Pb10O4(BO3)3I3 (Cc): calculated and measured properties

Volume: calculated: r²SCAN 20.62 Å³/atom | lab: 19.82 Å³/atom (100 K, diffraction)